First-principles data

orthorhombic GaAl7N8 [Pmm2, orthorhombic] was studied in PBEsol, where its unit-cell parameter a equals 3.107 Å, its unit-cell edge length b equals 6.213 Å and its lattice parameter c equals 8.779 Å. Within PBEsol, rock salt ZrN [Fm-3m, cubic] is found to have a unit-cell parameter a of 4.551 Å, a calculated density of 7.413 g/cm^3, a mean distance to the closest neighbouring atom of 2.276 Å and an average distance between N and its 6 nearest neighbours of 2.276 Å. Experiment gives it a = 4.577 Å (fcc) and a density of 7.3 g/cm³ (rocksalt, X-ray density). monoclinic AgPt3Au2 [C2, monoclinic] was studied in r²SCAN, where its unit-cell parameter a equals 4.923 Å, its unit-cell edge length b equals 8.565 Å, its lattice parameter c equals 4.859 Å and its interaxial angle β in the conventional cell equals 107.6 °. Within r²SCAN, Sc6GaTe2 [P-62m] is found to have a unit-cell parameter a of 7.681 Å, a lattice parameter c of 3.970 Å, a calculated density of 4.868 g/cm^3, a mean distance to the closest neighbouring atom of 2.880 Å and an average distance between Sc and its 11 nearest neighbours of 3.179 Å. trigonal Cd4S3Se [P3m1, trigonal] was studied in r²SCAN, where its unit-cell parameter a equals 4.210 Å and its lattice parameter c equals 13.71 Å. Within r²SCAN, rhombohedral RbYS2 [R-3m, rhombohedral] is found to have a unit-cell parameter a of 4.066 Å, a lattice parameter c of 22.96 Å, a calculated density of 3.614 g/cm^3, a mean distance to the closest neighbouring atom of 2.910 Å and a shortest nearest-neighbor distance of 2.772 Å. As measured, RbYS2 (R-3m) has a = 4.044 Å (X-ray diffraction). orthorhombic RuS2 [Pnnm, orthorhombic] was studied in r²SCAN, where its unit-cell parameter a equals 4.564 Å, its unit-cell edge length b equals 5.648 Å and its lattice parameter c equals 3.579 Å. rhombohedral Sc2GaAlO6 [R3, rhombohedral] was studied in PBE, where its unit-cell parameter a equals 5.151 Å and its lattice parameter c equals 13.91 Å. Within PBE, W substituting for Nb in HfNbN2 [P-6m2] (25% W) is found to have a unit-cell parameter a of 3.028 Å, a lattice parameter c of 5.588 Å, a mean dopant–neighbour distance over the 6 closest atoms of 2.183 Å and a relative variation of the volume per atom of -0.756 %. Within PBEsol, the Nb_Ti defect in monoclinic TiSiO4 [C2, monoclinic] (1-in-6 replacement) is found to have a unit-cell parameter a of 5.662 Å, a unit-cell edge length b of 9.634 Å, a lattice parameter c of 9.065 Å, a mean dopant–neighbour distance over the 4 closest atoms of 1.878 Å and a relative variation of the volume per atom of 0.492 %. The In_Sn defect (site 2 of 6) in trigonal Sn3Ge5 [P3m1, trigonal] (5.56% In-doped) was studied in PBE, where its unit-cell parameter a equals 4.299 Å, its lattice parameter c equals 28.32 Å, its mean dopant–neighbour distance over the 4 closest atoms equals 2.641 Å and its relative variation of the volume per atom equals -0.181 %. Ge substituting for Al in Ga2Al2AsP3 [Fmm2] (1 in 8) was studied in PBEsol, where its unit-cell parameter a equals 7.785 Å, its unit-cell edge length b equals 7.847 Å, its lattice parameter c equals 10.96 Å, its mean dopant–neighbour distance over the 4 closest atoms equals 2.413 Å and its relative variation of the volume per atom equals 0.152 %.